hexagonal LiO in P63/mmc, +0.75% uniaxial strain along [1-100]
functional: MACE-MPA-0 (machine-learned potential)
ΔE vs. the undeformed cell: 0.207 meV/atom
uniaxial tensile stress (negative in compression): 1.015 GPa

HfTa3Zr4 in Cmmm
functional: r²SCAN
atomic volume: 21 Å^3/atom

Ga2F3 in No. 12
functional: PET-MAD-S 1.6 (machine-learned potential)
remark: without LO-TO splitting
maximum zone-center phonon frequency (no LO-TO splitting): 482 cm^-1

C20H10N2 in P-1, at 2 GPa
functional: r²SCAN+rVV10
hole effective mass (harmonic mean over directions): 2.420 m0

Pb4SSe2Te in No. 74, Imma atomic arrangement with 62% mixed pairs
functional: HSE06
energy relative to the P2/m ordering: 15.61 meV/atom

GeSi5 in P3m1, +2.4% uniaxial strain along [11-20], other dimensions held
functional: r²SCAN
ΔE vs. the undeformed cell: 6.825 meV/atom
uniaxial tensile stress (negative in compression): 4.406 GPa

RuO4 in C2/c, +2% biaxial strain in the (001) plane, other dimensions held
functional: HSE06+D3
mean nearest-neighbour distance: 1.670 Å
d_min(O–first shell): 1.670 Å
largest O–ligand distance in the first coordination shell: 1.671 Å

C10H18Br2N4S2Sn in P-1, +1.2% uniaxial strain along [010]
functional: r²SCAN+rVV10
remark: doubtful: the cells may differ in a second way, such as a distortion that only some of them made, so their differences needn't come from the stated change
calculated smallest direct gap: 3.840 eV

Ni3Se4 in Fd-3m, +1% biaxial strain in the (001) plane
functional: HSE06
density of states within about 0.4 eV of the Fermi energy: 0.429 states/eV per atom
ΔE vs. the undeformed cell: 1.581 meV/atom
mean in-plane stress (negative in compression): 1.509 GPa

YNbCN in No. 187
functional: rVV10
density of states within about 0.2 eV of the Fermi energy: 0.423 states/eV per atom

Fe6PtPd in No. 12, P4/mmm configuration
functional: PBEsol
lattice parameter along the a axis: 7.332 Å
b lattice parameter: 7.311 Å
c-axis length: 3.695 Å
density: 10.67 g/cm^3
mean nearest-neighbour distance: 2.585 Å

HfZr3Si8 in No. 8, Cm configuration
functional: HSE12
density of states within about 0.4 eV of the Fermi energy: 0.208 states/eV per atom

LaLuCu2O6 in No. 155, under an applied pressure of 12 GPa
functional: WC
calculated E_gap: 0.0 eV

C22H18O2 in No. 2, under an applied pressure of 3 GPa
functional: r²SCAN+D3(BJ)
remark: doubtful
hole effective mass (harmonic mean over directions): 3.021 m0

Ba2CdSe2F2 in No. 115, sheared by +3.6% between the [100] and [001] axes
functional: HSE06+BSE
median of the optical transition energies: 6.055 eV

Mn4RhPt in No. 216
functional: SCAN
remark: not the ground state
total magnetic moment per atom: 1.0 Bohr magnetons per atom

zinc diarsenide (ZnAs2) in No. 164
functional: LDA
formation energy from the elements: 0.1 eV per atom
experiment: ZnAs2 (P21/c): formation enthalpy -41.8 kJ/mol (single crystal, 298.15 K)

Sn5CdTe6 in No. 12, uniaxial strain ε = +1% along [010]
functional: SG4
ΔE vs. the undeformed cell: 0.405 meV/atom
uniaxial tensile stress (negative in compression): 0.419 GPa

Cd6LaSc in P4/mmm
functional: PET-OMAD-S (machine-learned potential)
lowest ω_opt(Γ) (< 0 if imaginary): 16.75 cm^-1

Ti3S4Te2 in No. 156
functional: LDA
density of states within about 0.2 eV of the Fermi energy: 0.391 states/eV per atom

MgPt2Ni in P4/mmm, spins alternating (001) planes
functional: mBEEF
density of states within about 0.4 eV of the Fermi energy: 0.651 states/eV per atom
largest atomic spin magnetic moment: 0.909 μ_B

CB4Cl6O in No. 160, under an applied pressure of 0.5 GPa
functional: r²SCAN+D3(BJ)
atomic volume: 20 Å^3/atom
experiment: CB4Cl6O (R3m) at ambient pressure: volume 22.69 Å³/atom (292 K, diffraction)

Ga5N2P2As in Imm2, -1% uniaxial strain along [010]
functional: HSE06
calculated smallest direct gap: 1.226 eV

Zr4TiTaN6 in No. 38
functional: PET-MAD-S 1.6 (machine-learned potential)
isotropic shear modulus μ (Hill approximation): 174.3 GPa
polycrystalline Young's modulus (Hill): 420.2 GPa
ν_VRH: 0.205
polycrystalline longitudinal elastic wave velocity v_l: 7.546 km/s
polycrystalline transverse sound velocity: 4.596 km/s
Debye temperature Θ_D from the average sound velocity: 672.3 K

Y2MnPt9 in No. 139
functional: PBEsol+DMFT
remark: not the ground state
calculated E_gap: 0.0 eV

AuCoS2 in P63/mmc
functional: MS2
calculated smallest direct gap: 1.653 eV

C7H5BrS2 in No. 4
functional: HSE06+D3(BJ)
remark: doubtful
electron band mass: 3.31 m0

NbCo2Ag in No. 123, P4/mmm atomic arrangement with 33% mixed pairs
functional: PET-OMat-S (machine-learned potential)
atomic volume: 14 Å^3/atom

Pb3SeTe2 in No. 164
functional: DSH
calculated E_gap: 0.9 eV

Ti5Pt4NiGe5 in No. 160
functional: r²SCAN
hole effective mass (harmonic mean over directions): 0.737 m0

Mg6SnO8 in Fm-3m, -1.5% biaxial strain in the (001) plane
functional: LAK
remark: doubtful
hole effective mass (harmonic mean over directions): 1.480 m0

gupeiite (triiron silicide)
functional: TM
total magnetic moment per atom: 1.2 Bohr magnetons per atom
experiment: net moment 1.2 μB/atom (roughly)